According to PET-OMat-S (machine-learned potential), tetragonal HfWSi (space group P4/nmm) has a mean atomic volume of 17 A^3/atom. At the LDA level, Ba2H3I (space group P-3m1) shows a mean atomic volume of 22 A^3/atom. Measurements on CuInS2 (I-42d) at ambient pressure find a volume of 21.20 Å³/atom (diffraction). At the r²SCAN level, chalcopyrite CuInS2 (space group I-42d) (at 1.5 GPa) shows a mean atomic volume of 21 A^3/atom. At the r²SCAN level, trigonal Mg2Cd4S3Se3 (space group P3m1) (4.5 GPa) shows a mean atomic volume of 24 A^3/atom. According to HSE06, tetragonal Ti3NbMoSi3 (space group P4mm) has a mean atomic volume of 15 A^3/atom. Experimentally, unstrained Li2O (Fm-3m) has a volume of 8.19 Å³/atom (diffraction). According to PET-OMat-S (machine-learned potential), antifluorite Li2O ((110) in-plane biaxial strain of -4.5%) has a mean atomic volume of 8 A^3/atom. According to vdW-DF3-opt1, trigonal ordered Sn0.5Ge0.5 (space group P-3m1) (1 GPa) has a mean atomic volume of 28 A^3/atom. According to MACE-MPA-0 (machine-learned potential), monoclinic In2GaAlP3Bi (space group Cm) has a mean atomic volume of 26 A^3/atom. At the r²SCAN level, Al5P2As2Bi (space group R3m) (-1.5% biaxial strain in the (0001) plane) shows a mean atomic volume of 23 A^3/atom. According to r2SCAN+D3(BJ)+SOC, CdI2-type HfSe2 ((0001) in-plane biaxial strain of -3.6%) has a mean atomic volume of 24 A^3/atom. At the r²SCAN level, triclinic In4AlGaAs4Sb2 (space group P1) shows a mean atomic volume of 29 A^3/atom. Measurements on PtSi (Pnma) find a volume of 14.79 Å³/atom (diffraction). At the r²SCAN level, PtSi (space group P4/nmm) shows a mean atomic volume of 15 A^3/atom. According to r²SCAN, Mo2PtB2 (space group Immm) has a mean atomic volume of 11 A^3/atom. At the LC-ωPBE+SOC level, Hg4ZnSe2Te3 (space group R3m) (-2% biaxial strain in the (11-20) plane) shows a mean atomic volume of 29 A^3/atom. According to r2SCAN+rVV10, TiRu7 (space group Fm-3m) has a mean atomic volume of 14 A^3/atom. According to HSE06, cubic Hf3TaN (space group Pm-3m) has a mean atomic volume of 18 A^3/atom. According to r2SCAN-L, rhombohedral ordered AlP0.5As0.5 (space group R-3m) has a mean atomic volume of 17 A^3/atom. According to PBEsol, rhombohedral MgCdZn3Te5 (space group R3m) has a mean atomic volume of 30 A^3/atom. When MgMoO4 (C2/m) is measured, the volume is 13.23 Å³/atom (293 K, diffraction). According to rVV10, wolframite-type MgMoO4 (space group P2/c) has a mean atomic volume of 11 A^3/atom. At the PBEsol level, rhombohedral Ca2Pd3Cu (space group R-3m) shows a mean atomic volume of 18 A^3/atom. According to HSE06, CdSnSb2 (space group I-42d) (-1.2% biaxial strain in the (100) plane) has a mean atomic volume of 34 A^3/atom. According to PBEsol, triclinic Ba4BiSb3O10 (space group P1) has a mean atomic volume of 18 A^3/atom. At the r²SCAN level, tetragonal CaMgS2 (space group P4/mmm) shows a mean atomic volume of 21 A^3/atom. According to PBEsol, orthorhombic ordered Rb0.75K0.25I (space group Cmmm) has a mean atomic volume of 47 A^3/atom.